Task: estimate the DFT-r2SCAN result for Ba7Zn8Hf(CO3)8F16 (P1, #1).
Answer: shear modulus G 24 GPa and Young modulus 62 GPa

Task: estimate the r2SCAN+rVV10 result for Ca2ZnS3 (Cc).
Answer: average volume per atom 21.4 Å3/atom

Q: What does DFT-r2SCAN give for In3Sn (C2/m, #12)?
A: The heat of formation is 0.06 eV atom⁻¹.

Q: What does DFT-r2SCAN give for Au2SnF8 (C2/m, #12)?
A: The heat of formation is -1.72 eV atom⁻¹.

Q: What does DFT-r2SCAN give for Ti5Ge3 (P63/mcm, #193)?
A: The shear modulus G is 89 GPa and the Young modulus is 220 GPa.

Q: What does DFT-r2SCAN give for CdGeO3 ilmenite (R-3)?
A: The shear modulus G is 61 GPa and the Young modulus is 163 GPa.

Task: estimate the r2SCAN+rVV10 result for Mg3Pd4Si (I4/mmm, #139).
Answer: elongation ratio of the Wulff shape 1.02, flatness of the equilibrium crystal shape 1, average surface energy of the equilibrium crystal shape 1.366 J m⁻², 5 nm particle formation energy -0.506 eV atom⁻¹ and degree of sphericity of the equilibrium crystal habit 0.93

Task: estimate the DFT-r2SCAN result for Ta3NbCo2 (Imma).
Answer: heat of formation 0.04 eV atom⁻¹

Q: What does DFT-r2SCAN give for Ba7In2Se6F8 (C2/m, #12)?
A: The net spin moment is 0.00 μB per atom.

Q: What does a search for surface states (r2SCAN+rVV10) give for CdZn2Te3 (Cc, #9) (remark: may differ on a face or cut of like energy)?
A: The calculated energy depth to which empty surface states extend into the bandgap is 0.00 eV, the calculated extent of occupied surface states into the band gap is 0.00 eV and the calculated part of the energy gap E_g taken up by surface states is 0.00 eV.

Task: estimate the r2SCAN+rVV10, against HSE06's band edges result for interstitial Fe in MgSnAsP (I212121).
Answer: donor level below the CBM 0.41 eV and depth of the deepest CTL from the closest band edge 0.53 eV

Task: estimate the a fit to the RPA's screening (on r2SCAN's bands) result for Pr15SbI16O80 (C2, #5).
Answer: inverse screening length 1.31 Å⁻¹

Q: What does r2SCAN+rVV10 give for a neutral vacant cadmium site (VCd) in KCdAs (P4/nmm, #129)?
A: The vacancy-induced change in total magnetic moment is 0.00 μ_B.

Task: estimate the HSE06 without dispersion (on r2SCAN+rVV10's structures) result for vanadium diselenide (P63/mmc, #194) (scheme: MBD-FI, parts: layers).
Answer: exfoliation energy (HSE06, no vdW correction) -4.5 meV/Å²

Q: What does DFT-r2SCAN give for PbGd2O2(001) (I4/mmm, #139) (remark: on the Gd side of (001), next to Gd)?
A: The activation barrier E_a for dissociative adsorption of CH4(g) calculated with the r2SCAN functional is 1.312 eV, the transition-state (TS) energy for CH4 splitting at the r2SCAN level is 1.31 eV and the adsorption energy ΔE_ads of CH4 dissociated into neighboring fragments, calculated with r2SCAN is -0.62 eV.

Task: estimate the DFT-r2SCAN result for Cu3VO6 (Cmc21).
Answer: heat of formation -1.29 eV atom⁻¹

Q: What does r2SCAN+rVV10 give for ZnBe2Te3 (Imm2)?
A: The calculated E_g is 2.23 eV.

Q: What does r2SCAN+rVV10 give for Sc3PdAl3Si2(10-10) (P-62m, #189)?
A: The surface energy γ is 1.60 J m⁻².

Task: estimate the DFT-r2SCAN result for FeGaGe (Fmmm, #69).
Answer: average volume per atom 14.6 Å3/atom

Task: estimate the r2SCAN+rVV10 result for YPd3Al2 (P63/mmc, #194).
Answer: compression modulus 131 GPa

Task: estimate the r2SCANh result for Cu2MoO4 (Fddd, #70).
Answer: calculated E_g 2.34 eV

Task: estimate the DFT-r2SCAN result for the (112) surface of TiAl3-type Pd3Tl (I4/mmm).
Answer: work function 4.67 eV

Task: estimate the DFT-HSE06 result for polonium dioxide (Fm-3m, #225).
Answer: average volume per atom 13.3 Å3/atom
As measured, PoO2 (Fm-3m) has a volume of 14.93 Å³/atom (diffraction).

Q: What does DFT-r2SCAN give for Ag16BiAl15Se8S24(1-10) (P1, #1)?
A: The surface energy γ is 0.51 J m⁻².

Task: estimate the DFT-r2SCAN result for a fluorine interstitial (F_i) in L12 titanium trialuminide (Pm-3m, #221).
Answer: binding energy of a single interstitial F atom 1.71 eV, volume change on inserting one F atom 13.6 Å³ and change in the cell's net magnetic moment due to a single fluorine interstitial 0.00 μ_B

Task: estimate the DFT-r2SCAN result for CaCu2Zn3(10-10) (P6/mmm, #191).
Answer: r2SCAN energy change on adsorption of H2O without dissociation -0.76 eV

Q: What does DFT-r2SCAN give for Ba3Hf2Se7(101) (I4/mmm, #139)?
A: The surface energy γ is 0.43 J m⁻².

Q: What does the study of a defect (r2SCAN, against HSE06's band edges) give for interstitial O in beta-TaON (P21/c)?
A: The defect formation energy E_f (E_F at midgap, most favorable chemical potentials) is 4.55 eV and the formation energy of the interstitial with the Fermi level at midgap, referenced to the pure element is 1.01 eV.

Task: estimate the DFT-r2SCAN result for Sc6TeO12 (R-3, #148).
Answer: density ρ 4.53 g/cm3, energy relative to the most stable decomposition products -23 meV atom⁻¹ and crystal binding energy relative to isolated atoms 6.52 eV atom⁻¹

Q: What does DFT-r2SCAN give for CrBe7Sn8Sb16 (I-4, #82) (remark: the magnetic order is undecided)?
A: The net spin moment is 0.12 μB per atom.

Task: estimate the DFT-r2SCAN result for La5Ga(201) (C2/m, #12).
Answer: surface energy γ 0.71 J m⁻²

Task: estimate the DFT-r2SCAN result for the (101) surface of NbIrGe (Pnma).
Answer: surface energy γ 2.18 J m⁻²